DFT results

* monoclinic ordered SnSe₁.₂₅S₀.₇₅ in #8, ε_biax = +2% in the (010) plane, all other strains zero: LAK computed E_gap 0.93 eV
* CuZnSSe in P3m1, +2% biaxial strain in the (10-10) plane: GGA-PBE density of electronic states g(E) within roughly 0.2 eV on either side of the Fermi level 0.496 states/eV per atom, ⟨vF⟩ 3.738 10⁵ m/s, strain energy per atom 4.845 meV per atom, mean in-plane normal stress in the tension-positive convention 1.966 GPa
* orthorhombic ordered YSc₂.₅In₀.₅N₄ in #65, strained +0.75% in shear between [010] and [001]: GGA-PBEsol strain energy per atom 0.298 meV per atom, τ 1.042 GPa
* rhombohedral ordered MnZr₀.₅Ti₀.₅O₃ in #146, +3.6% (0001) biaxial strain: mBJ (remark: not the ground state) computed E_gap 1.50 eV
* orthorhombic ordered W₀.₅Mo₀.₅GeSi in #38: GGA-PBE cell volume per atom 14.5 Å^3/atom
* monoclinic ordered Cd₂P₃I₀.₅Cl₀.₅ in #5: GGA-PBE electron effective mass m* 0.32 m_0
* beta-Si₃N₄ in #176, relaxed from P63: PBE+D3 cell volume per atom 10.5 Å^3/atom [experiment: volume = 10.39 Å³/atom (200 K, diffraction)]
* ZrSiC2 in P3m1, +0.8% biaxial strain in the (0001) plane: r²SCAN+D3(BJ)-ATM electron effective mass m* 0.76 m_0
* hexagonal WReS₄ in #187, at 1 GPa: r²SCAN+rVV10 magnetic moment per atom 0.14 Bohr magnetons per atom
* zircon-type ScPO₄ in #141, +1.5% [110] uniaxial strain, lateral dimensions fixed: GGA-PBEsol (remark: doubtful) electron effective mass m* 2.45 m_0
* orthorhombic HfSi₂ in #70: CHGNet 0.3.0 (machine-learned potential) (remark: without LO-TO splitting) highest optical phonon frequency at Γ 281 cm-1
* ordered GeS₀.₅Se₀.₅, 2D sheet: DFT-LDA computed E_gap 1.01 eV
* tetragonal BaTiO₃ in #99, under uniaxial strain of +0.5% in the [100] direction: rigid-ion Morse (force field) (remark: doubtful) strain energy per atom 0.130 meV per atom, stress along the uniaxial loading direction (positive for tension) 0.648 GPa
* ilmenite CdSnO₃ in #148: PBE+D3(BJ) formation energy per atom -1.35 eV/atom
* rhombohedral ordered Tl₂CTe₀.₅Se₀.₂₅S₀.₂₅ in #160: PET-OMat-S+D3(BJ) (machine-learned potential) cell volume per atom 25.2 Å^3/atom
* NbMo3Te8 in P-6m2: DFT-LDA cell volume per atom 24.7 Å^3/atom